Computed values

Task: estimate the r2SCAN+U result for CsFeO2 (space group Pnma).
Answer: lead of parallel spins over the best other order -362 meV per magnetic atom

Task: estimate the PBE result for AgMo6Te6 (space group C2/m).
Answer: formation energy -0.22 eV per atom

Q: What does PBEsol+DMFT at 600 K, paramagnetic give for Mg2CoF6 (space group P42/mnm) (double counting: following, kelvin: 600)?
A: The gap of the paramagnet by DMFT is 7.2 eV, the paramagnet's largest lasting local moment along one axis by DMFT is 2.9 μB and the largest instantaneous local moment along one axis by DMFT is 2.95 μB.

Q: What does r2SCAN give for Zn2Ge3O8 (space group P4332)?
A: The density is 5.71 g/cm³, the energy above competing phases is 5 meV/atom and the cohesive energy is 4.65 eV/atom.
Measurements on it find a density of 5.72 g/cm³ (ordered spinel, X-ray density).

Q: What does r2SCAN give for PaRu3B2 (space group P6/mmm) (remark: the magnetic order is undecided)?
A: The net magnetic moment is 0.10 μB per atom.

Task: estimate the r2SCAN+U result for Ba3GaO3(BO3) (space group P-3) (nonmagnetic calculation).
Answer: formation energy -2.81 eV per atom

Task: estimate the HSE06 result for CsHgPb (space group I-4).
Answer: calculated least direct gap 0.85 eV

Task: estimate the PBE+U result for cubic CoO (space group Fm-3m).
Answer: strongest infrared line 332 cm⁻¹, strength of the strongest infrared line 787 km/mol per formula unit, strength per volume of all the infrared lines 61.93 km/mol per Å³, share of the strongest infrared line in the strength of all 64 % and highest vibration at Γ, without the longitudinal shift 332 cm⁻¹
Experiment gives it a highest zone-centre phonon of 335.7 cm⁻¹ (rocksalt, paramagnetic, single crystal, 295 K, infrared reflectivity).

Q: What does r2SCAN+rVV10 give for Na2PdTe (space group P-3m1)?
A: The density is 4.26 g/cm³, the energy above competing phases is 219 meV/atom and the cohesive energy is 2.91 eV/atom.

Task: estimate the r2SCAN result for NaB3CN2 (space group Amm2).
Answer: net magnetic moment 0.00 μB per atom

Task: estimate the r2SCAN+U result for Li3CrF6 (space group R-3).
Answer: calculated band gap 4.23 eV

Task: estimate the r2SCAN+D3 result for NCl5 (space group R3m).
Answer: formation energy 0.19 eV per atom